With PBEsol, we obtain for the (001) facet of orthorhombic platinum silicide (t_film = 8.9 Å) a DOS within ~0.2 eV of E_F of 0.384 states/eV per atom. With PBEsol, we obtain for the (010) facet of NbSb2Ta in Imm2 (t_film = 7.4 Å) an E_vac − E_F of 4.6 eV. With PBE, we obtain for the (111) facet of L12 MnPt3 in Pm-3m (t_film = 4.5 Å) (remark: doubtful) a magnetic moment of 1.2 μB per atom. Calculations on In2SeTe in R3m with PBE+D3 (remark: doubtful: the gap is so narrow that the bands may be crossed or inverted) yield a calculated bandgap of 0.1 eV. With PBE, we obtain for MoTe8W3 in Pm a DOS within ~0.4 eV of E_F of 0.311 states/eV per atom. With PBEsol+SOC, we obtain for the (11-20) facet of PtRu in P-6m2 (t_film = 9.6 Å) an E_vac − E_F of 4.9 eV. Calculations on a neutral Zn vacancy (site 1 of 2) in MgCd2Zn3O6 in C2 (36-atom cell, from the pure elements) with PBE yield an E_form of 5.4 eV. Calculations on a freestanding sheet of alpha-stannous oxide in P4/nmm (5L) with PBEsol+D3(BJ) yield a conduction band minimum below the vacuum level of 4.1 eV. In experiments on SnO (P4/nmm), the electron affinity is 3.8 eV (printed film about 4 nm thick, UPS). With r²SCAN+rVV10, we obtain for a vanadium dopant on a W site in NbSe4W in P-6m2 (1 out of 4) (remark: doubtful: the cells may differ in a second way, such as a distortion that only some of them made, so their differences needn't come from the stated change) a DOS within ~0.4 eV of E_F of 0.476 states/eV per atom. With SevenNet-0+D3(BJ) (machine-learned potential), we obtain for the (100) facet of HfO6SnSr2 in I4/m (t_film = 8.7 Å) a surface energy of 1.4 J m⁻². Calculations on ferroelectric LiNbO3 in R3c with PBE yield an average volume per atom of 11 Å³/atom. As measured, it has a volume of 10.61 Å³/atom (293 K, diffraction). With r²SCAN, we obtain for the (10-10) facet of lithium-intercalated graphite (C6Li) (t_film = 7.5 Å) an E_vac − E_F of 5.7 eV.